When KMgP (P4/nmm) is calculated with r2SCAN with spin-orbit coupling, the E_g (r2SCAN+SOC) is 2.29 eV.
When Cs2SrCaBi2 (Pmc21, No. 26) is calculated with r2SCAN with spin-orbit coupling, the E_g (r2SCAN+SOC) is 1.27 eV.
When Ba2SrAg3P3 (P-62m, No. 189) is calculated with r2SCAN with spin-orbit coupling, the E_g (r2SCAN+SOC) is 0.07 eV.
We ran r2SCAN with spin-orbit coupling on Cs2KAuF6 (I4/mmm, No. 139) and found that its E_g (r2SCAN+SOC) is 1.56 eV.
We ran r2SCAN with spin-orbit coupling on AgCuSe (Cmcm) and found that its E_g (r2SCAN+SOC) is 0.85 eV.
When AlSb (F-43m, No. 216) is calculated with r2SCAN with spin-orbit coupling, the E_g (r2SCAN+SOC) is 1.30 eV. When it is measured, the band gap is 1.58 eV (indirect).
When CsAsS2 (Cc, No. 9) is calculated with r2SCAN with spin-orbit coupling, the E_g (r2SCAN+SOC) is 2.78 eV.
When Tl3SbS4 (I-43m) is calculated with r2SCAN with spin-orbit coupling, the E_g (r2SCAN+SOC) is 1.35 eV.
When K2W3Mo3Se6 (P-6, No. 174) is calculated with r2SCAN with spin-orbit coupling, the E_g (r2SCAN+SOC) is 0.31 eV.
When TlI7 (Pbam, No. 55) is calculated with r2SCAN with spin-orbit coupling, the E_g (r2SCAN+SOC) is 0.77 eV.
When Ca2Pb (Fm-3m) is calculated with r2SCAN with spin-orbit coupling, the E_g (r2SCAN+SOC) is 0.59 eV. As measured, Ca2Pb (PbCl2 type, Pnma) has a band gap of 0.46 eV.
We ran r2SCAN with spin-orbit coupling on TaSiCl8 (Pm, No. 6) and found that its E_g (r2SCAN+SOC) is 1.54 eV.
When TlNbO3 (Ima2, No. 46) is calculated with r2SCAN with spin-orbit coupling, the E_g (r2SCAN+SOC) is 1.11 eV.
We ran r2SCAN with spin-orbit coupling on MgZrI4 (P3m1) and found that its E_g (r2SCAN+SOC) is 0.99 eV.
We ran r2SCAN with spin-orbit coupling on CaMg2N2 (P-3m1) and found that its E_g (r2SCAN+SOC) is 2.81 eV. In experiments on it, the band gap is 3.2 eV (trigonal P-3m1, powder, 300 K, diffuse reflectance).
When LuCuTe2 (P2/m, No. 10) is calculated with r2SCAN with spin-orbit coupling, the E_g (r2SCAN+SOC) is 0.27 eV.